DFT results

DFT-PBEsol gives Ru2CuAl in #31 (+4.5% (001) biaxial strain, out-of-plane dimension fixed) an average distance from each atom to its closest neighbor of 2.632 Å, a shortest Cu–neighbor distance in the first coordination shell of 2.628 Å and a distance from copper to the furthest atom in its first coordination sphere of 2.819 Å.

r2SCAN+D3(BJ) gives WSeTe in #186 (+1.5% (0001) biaxial strain) a ΔE vs. the undeformed cell of 6.104 meV/atom and an avg. in-plane stress (+ = tension) of 2.795 GPa.

WC predicts that a free-standing 2D crystal of TaMoSe4 has a near-Fermi-level density of states (DOS, window half-width ≈ 0.2 eV) of 0.601 states/eV per atom.

DFT-PBEsol gives GaAlO3 in #8 (+2% (001) biaxial strain) a ΔE vs. the undeformed cell of 8.393 meV/atom and an avg. in-plane stress (+ = tension) of 6.985 GPa.

AM05 predicts that Mg3Na2P2S in #123 has a near-Fermi-level density of states (DOS, window half-width ≈ 0.2 eV) of 0.195 states/eV per atom.

DFT (r2SCAN) predicts that FeGaF5 in #63 has a largest single-site spin moment (m_max) of 3.720 μ_B.

DFT (r2SCAN) predicts that delafossite copper aluminum oxide in #166 (+1.6% (0001) biaxial strain) has an electron effective mass of 0.71 mₑ.

MACE-MPA-0+D3(BJ) (machine-learned potential) predicts that RbNaO8I2 in R3m (remark: doubtful: it relaxed to a cell whose proportions differ from the given one's by over 8%) has a mean atomic volume of 31 Å³ per atom.

DFT (LDA) predicts that BaSrZr2O6 in #123 (-3% (001) biaxial strain) has an electron effective mass of 0.46 mₑ.

RPBE predicts that Ir2B3 in #12 (uniaxial strain ∥ [001]: +0.75%) has a calculated band-gap energy of 0.0 eV.

EAM (force field) predicts that W3Mo2 in Fmmm (-3.6% biaxial strain in the (100) plane) has a mean atomic volume of 15 Å³ per atom.

DFT-PBE gives ZnSnSi2O7 in #5 a mean atomic volume of 12 Å³ per atom.

DFT-PBE predicts that NiCu2 in #139 (+1.6% (001) biaxial strain) has an ε⊥ (normal to the (001) plane) of -2.421 %.

HSE06@PBE predicts that a free-standing 2D crystal of Sb2OTe2 (ε_biax = -1.5% in plane) has a VBM depth below vacuum of 4.9 eV.

DFT (LDA) predicts that Na2Cd3Te4 in #215 (remark: without LO-TO splitting) has a top zone-centre optical mode of 236 cm-1.

DFT-PBEsol gives BaSr2Sn3O9 in P4/mmm an electron effective mass of 0.19 mₑ.

DFT (r2SCAN) gives NaCuH2S2 in #49 an electron effective mass of 0.42 mₑ.

DFT-PBEsol gives CoRuNi2Ge4 in #6 a near-Fermi-level density of states (DOS, window half-width ≈ 0.2 eV) of 0.402 states/eV per atom.

PBE0@PBE predicts that GaAl4P5 in Imm2 (on the lattice of GaAl4As5) has a calculated band-gap energy of 3.0 eV.

GW (G0W0 from PBE) predicts that Na3Cu5O4 in #8 (-2.4% (001) biaxial strain) has a calculated band-gap energy of 1.8 eV.

When MnPS3 (C2/m) is measured, the ordered moment is 4.43 μB (monoclinic layered, antiferromagnetic, for Mn, neutron powder diffraction). DFT (LDA) predicts that MnPS3 (manganese phosphorus trisulfide) in #12 has a largest single-site spin moment (m_max) of 3.850 μ_B.

rSCAN predicts that ReNi2Si in Fm-3m has a near-Fermi-level density of states (DOS, window half-width ≈ 0.2 eV) of 0.744 states/eV per atom, a mean Fermi velocity ⟨vF⟩ of 3.175 10⁵ m/s and a spin polarization P close to the Fermi level of -9.39 %.

DFT-PBE predicts that PdAgSn2Al2 in #187 has a calculated band-gap energy of 0.0 eV.

MACE-MPA-0 (machine-learned potential) gives GaVCGe in #156 a C44 of 20.18 GPa.